Ge3Bi2Te6 (R-3m): theory against experiment

Lattice constant a
- calculated, r²SCAN+rVV10: 4.283 Å
- lab: 4.278 Å (trigonal)
- lab: 4.268 Å (trigonal)

Density
- calculated, r²SCAN+rVV10: 7.01 g/cm³
- calculated, r²SCAN+D4: 6.96 g/cm³
- lab: 7.15 g/cm³ (hexagonal)
- lab: 7.111 g/cm³ (trigonal, calculated from lattice parameters)

Band gap
- calculated, rev-vdW-DF2: 0.52 eV
- calculated, evGW0: 0.94 eV
- calculated, r²SCAN+D4: 0.71 eV
- calculated, DFT-LDA: 0.62 eV
- calculated, GW (G0W0@r²SCAN): 0.92 eV
- calculated, optB88-vdW: 0.66 eV
- calculated, r2SCAN meta-GGA: 0.71 eV
- calculated, r²SCAN+rVV10: 0.66 eV
- calculated, vdW-DF3-opt2: 0.64 eV
- calculated, HSE06 hybrid DFT: 0.94 eV
- lab: 0.24 eV (0 K, intrinsic conductivity against temperature)

Formation energy
- calculated, DFT-LDA: -0.153 eV/atom
- calculated, r²SCAN+rVV10: -0.129 eV/atom
- calculated, r²SCAN+D4: -0.122 eV/atom
- calculated, rev-vdW-DF2: -0.154 eV/atom
- lab: -266.9 kJ/mol, or -0.2515 eV/atom (formation enthalpy, powder, 298 K, EMF of concentration cells)
- lab: -234 kJ/mol, or -0.22 eV/atom (formation enthalpy)

Lattice constant c
- calculated, r²SCAN+rVV10: 62.77 Å
- lab: 62.634 Å (trigonal, XRD)